{"compound": "kesterite-type copper magnesium tin selenide", "method": "HSE06 with spin-orbit coupling where it matters, at 300 K", "density-of-states mass of the holes in HSE06 [mₑ]": 1.16}
{"compound": "Mg15GeSe8S8", "space_group": "Fmm2", "method": "r²SCANh", "formation energy [eV per atom]": -1.47}
{"compound": "ZnReB4C16N16", "space_group": "P-3m1", "method": "r²SCAN+rVV10", "density [g/cm³]": 2.14, "energy above competing phases [meV/atom]": 561, "cohesive energy [eV/atom]": 5.95}
{"compound": "RbTbO2", "space_group": "R-3m", "method": "hybrid DFT (HSE06)", "remark": "4f levels left out", "calculated band gap [eV]": 5.04}
{"compound": "Fe2Pd", "space_group": "Fd-3m", "method": "DFT (r2SCAN)", "shear modulus [GPa]": 86, "Young's modulus [GPa]": 222}
{"compound": "Al4GeC4", "space_group": "P63mc", "method": "DFT (r2SCAN)", "volume [Å³ per atom]": 11.6}
{"compound": "Mg2Cd2TeSe3 (2 1 0)", "space_group": "C2", "method": "r²SCAN+rVV10", "surface energy [J/m²]": 0.51}
{"compound": "Cu2O(SeO3)", "space_group": "P21/c", "method": "DFT (r2SCAN)", "magnetic moment [μB per atom]": 0.00, "experimental value": "Cu2O(SeO3) (P213): saturation moment per atom 0.1429 μB (single crystal, 2 K, SQUID magnetometry)"}
{"compound": "Pd6Si", "space_group": "Cmcm", "method": "DFT (r2SCAN)", "magnetic moment [μB per atom]": 0.00}
{"compound": "Ra2Ta2O7 (0 1 0)", "space_group": "Cmcm", "method": "DFT (r2SCAN)", "surface energy [J/m²]": 0.33}
{"compound": "YZr2N3 (1 1 0)", "space_group": "I4/mmm", "method": "DFT (r2SCAN)", "work function [eV]": 1.80}
{"compound": "KV2Te3", "space_group": "R-3m", "method": "r²SCAN+rVV10", "volume [Å³ per atom]": 27.4}
{"compound": "LaZn2PN4", "space_group": "P3121", "method": "hybrid DFT (HSE06)", "calculated least direct gap [eV]": 3.81, "calculated band gap with spin-orbit coupling [eV]": 3.54, "density [g/cm³]": 6.14, "energy above competing phases [meV/atom]": -90}
{"compound": "Ga3AlP4", "space_group": "I-42m", "system": "Cu at an interstitial site", "method": "the study of a defect (r²SCAN, against HSE06's band edges)", "defect's formation energy in mid-gap, under the growth that favours it [eV]": 1.56, "interstitial's formation energy in mid-gap, from its element [eV]": 1.56}
{"compound": "Mn3Co4Si", "space_group": "I4/mmm", "method": "DFT (r2SCAN)", "mean energy of a set of vacancies [eV]": 2.12}
{"compound": "Sr8Bi11TaO38", "space_group": "P2", "method": "DFT (r2SCAN)", "magnetic moment [μB per atom]": 0.00}